First-principles data

W4S5Se3 (Cm), Cm order with 25% unlike pairs by PBE+D3(BJ) => theoretical band gap 0.8 eV
Ge2InSbTe5 (R3m) by HSE06 hybrid DFT => theoretical band gap 0.0 eV
Sr3Zr2SnO9 (P4/mmm), on the lattice of Sr3Ti2SnO9 by GGA-PBEsol => theoretical band gap 3.6 eV
MoReS<sub>2</sub>Te<sub>2</sub> (Imm2), ε<sub>biax</sub> = +1.2% in the (001) plane by r2SCAN+rVV10 => theoretical band gap 0.0 eV
O<sub>4</sub>ScTa (Cmmm), ε<sub>biax</sub> = -2% in the (100) plane by HSE06 hybrid DFT => theoretical band gap 4.1 eV
HfO<sub>6</sub>Pb<sub>2</sub>Sn (C2/m) by HSE06 hybrid DFT => theoretical band gap 3.4 eV
BiSb<sub>3</sub>SeTe<sub>5</sub> (Cm), ε<sub>biax</sub> = -1.2% in the (100) plane by PBE+D3(BJ) (remark: doubtful: the gap is so narrow that the bands may be crossed or inverted) => theoretical band gap 0.1 eV
NbO<sub>4</sub>Sc (P-4m2) by HSE06 hybrid DFT => theoretical band gap 3.3 eV; vs lab value: NbO4Sc (monoclinic wolframite-type, P2/c): band gap 4.8 eV (powder, UV-vis diffuse reflectance)
CaCd<sub>2</sub>P<sub>2</sub> (P-3m1) by rSCAN => theoretical band gap 1.3 eV; vs lab value: band gap 1.58 eV (powder, photoluminescence)
ordered Hf<sub>0.75</sub>Zr<sub>0.25</sub>Se<sub>2</sub>, nanosheet, uniaxial strain ε<sub>xx</sub> = +6%, x ∥ shortest lattice vector by GGA-PBE => theoretical band gap 0.6 eV
Sn3GeO4 (Cm), at 1 GPa by rVV10 => theoretical band gap 1.3 eV
rock-salt SnTe (Fm-3m), +2% biaxial strain in the (001) plane by GGA-PBE => theoretical band gap 0.2 eV; vs lab value: unstrained SnTe (NaCl type, Fm-3m): band gap 0.18 eV (300 K)
AsGaInP (R3m) by HSE06 hybrid DFT => theoretical band gap 1.1 eV
CuZr (Pm-3m) by DFT-LDA => theoretical band gap 0.0 eV
MgO<sub>3</sub>Zn<sub>2</sub> (P3m1) by LAK => theoretical band gap 1.9 eV; vs lab value: MgO3Zn2 (alloy, P63mc): band gap 3.99 eV (film, optical transmission)
InBN2 (P3m1) by r2SCANh => theoretical band gap 1.9 eV
MoSn3S7Te (R3m) by GGA-PBE => theoretical band gap 0.0 eV
fluorite CaF<sub>2</sub> by SCAN => theoretical band gap 7.9 eV; vs lab value: band gap 12.6 eV
CuPt-ordered GaP<sub>0.5</sub>As<sub>0.5</sub> by HSE06@PBE => theoretical band gap 1.5 eV; vs lab value: GaP0.5As0.5 (alloy, F-43m): band gap 2.0 eV (300 K)
CaZnAsF (P-6m2), at 6 GPa by HSEsol => theoretical band gap 1.6 eV
NaLiBi2O6 (R3), on the lattice of NaLiNb2O6 by HSE06@PBE => theoretical band gap 2.9 eV
Co<sub>3</sub>Mn<sub>2</sub>Pd<sub>3</sub> (P-4m2), at the lattice parameters of Mn<sub>2</sub>Co<sub>3</sub>Ni<sub>3</sub> by revTPSS => theoretical band gap 0.0 eV
Cd<sub>2</sub>S<sub>2</sub>SeZn (P3m1), +3.6% uniaxial strain parallel to [11-20] by HSE06@PBE => theoretical band gap 1.8 eV
Cl<sub>3</sub>P<sub>3</sub>Pb<sub>2</sub>Ti<sub>2</sub> (P-6m2), at 1.5 GPa by r2SCAN meta-GGA => theoretical band gap 0.0 eV